DFT results

Formula	Symmetry	Functional	V/N [Å3/atom]	experiment
HfSi	Cmcm	PET-OMAD-S (machine-learned potential)	16.7	HfSi (Pnma): volume 16.97 Å³/atom (diffraction)
CaF2-type cobalt disilicide	-	HSE06 hybrid DFT	12.4	volume 12.87 Å³/atom (diffraction)